DFT results

compound, symmetry, case, theory, remark, cell volume per atom [Å³ per atom], expt.
rhombohedral CoPt3Sn4, "R3m, No. 160", -, GGA-PBEsol, -, 18.2, -
rhombohedral Sb2Se2Te, "R-3m, No. 166", -, r²SCAN+D3(BJ), -, 28.8, Sb2Se2Te (R3m): volume = 28.79 Å³/atom (diffraction)
monoclinic V2TaTiC4, "P2/c, No. 13", -, GGA-PBE, -, 9.9, -
monoclinic EuAgSbS3, "P2_1/c, No. 14", -, PBE+U, -, 25.4, -
tetragonal HgBa2CuO4, "P4/mmm, No. 123", -, GGA-PBEsol, -, 17.9, -
hexagonal Mg2Ni, P6222, -1% biaxial strain in the (11-20) plane, MACE-MPA-0 (machine-learned potential), -, 17.1, unstrained Mg2Ni (P6222): volume = 17.25 Å³/atom (diffraction)
monoclinic Mn3Fe4Co, "C2/m, No. 12", -, GGA-PBEsol, -, 10.9, -
VNbCN, P3m1, +3% biaxial strain in the (11-20) plane, GGA-PBE, -, 10.3, -
monoclinic PdNiGe2, "P2_1/c, No. 14", -1.5% isotropic strain within the (001) plane, GGA-PBE, -, 15.1, -
CaF2-type nickel disilicide, -, +3% isotropic strain within the (110) plane, MACE-MPA-0 (machine-learned potential), -, 13.8, unstrained NiSi2 (Fm-3m): volume = 13.17 Å³/atom (diffraction)
tetragonal LiNi2F6, "P4_2nm, No. 102", -, PBE+U, -, 10.9, -
trigonal GaAlN2, "P3m1, No. 156", -, GGA-PBE, -, 11.2, -
orthorhombic Ta3Mo5, "Pmmm, No. 47", -, EAM (force field), -, 16.4, -
Mn2MgB2, Cmmm, -, GGA-PBEsol, -, 9.7, -
tetragonal ScGaN2, "P4/mmm, No. 123", external pressure of 3 GPa, r²SCAN, -, 10.4, -
orthorhombic Sn3ZnO4, "Pmm2, No. 25", "Pmm2 ordered phase, 45% dissimilar pairs", SevenNet-0+D3(BJ) (machine-learned potential), doubtful: it relaxed to a cell whose proportions differ from the given one's by over 8%, 16.0, -